PBE gives TaSbO5 (I4mm, #107) a calculated band gap of 1.2 eV.

PBEsol gives Pb2Bi2Te5 (Cm) a calculated band gap of 0.1 eV.

RPBE predicts that ordered Rb4Sn0.5Ge0.5S4 (F-43m, #216) has a calculated band gap of 2.3 eV.

PBEsol gives ordered HgS0.5Te0.5 (P3m1, #156) (+2% biaxial strain in the (0001) plane) a calculated band gap of 0.0 eV.

r2SCAN+rVV10 predicts that 1T-TiSe2 (P-3m1, #164) (+1.6% biaxial strain in the (0001) plane) has a calculated band gap of 0.0 eV. When unstrained TiSe2 (1T, normal state (1x1x1), P-3m1) is measured, the band gap is 0.07 eV (300 K, earlier equilibrium experiments).

PBE+rVV10L predicts that AlB2P3 (Fmm2) has a calculated band gap of 0.0 eV.

HSE06 gives ZrSi5N8 (R-3m) a calculated band gap of 2.9 eV.

RPBE predicts that Al2SiO5 (C2/c) has a calculated band gap of 6.0 eV. In experiments on Al2SiO5 (Pnma), the band gap is 9.1 eV (single crystal, XPS valence edge plus core-level electron energy loss onset).

RPBE predicts that LaFePtSn2 (I-4m2) has a calculated band gap of 0.0 eV.

HSE06@PBE predicts that KLaHf2O6 (Pmm2) has a calculated band gap of 5.6 eV.

HSE06@PBE predicts that GaY3Li4Se8 (R3m, #160) has a calculated band gap of 1.5 eV.

PBEsol predicts that cubic Co3O4 has a calculated band gap of 0.2 eV.

SCAN predicts that beta-quartz SiO2 (+1.5% biaxial strain in the (10-10) plane) has a calculated band gap of 6.1 eV. Measurements on unstrained SiO2 (quartz, P3121) find a band gap of 9.0 eV (approximate).

RPBE predicts that a nanosheet of MoSnS4 (+1% biaxial strain in its plane) has a calculated band gap of 0.0 eV.

HSE06@PBE predicts that h-BN (P63/mmc) (+2% biaxial strain in the (0001) plane) has a calculated band gap of 4.6 eV. In experiments on unstrained BN (hexagonal, P63/mmc), the band gap is 6.4 eV (approximate).

LDA predicts that AlGa3In2N6 (Cm, #8) (+1.5% biaxial strain in the (001) plane) has a calculated band gap of 1.0 eV.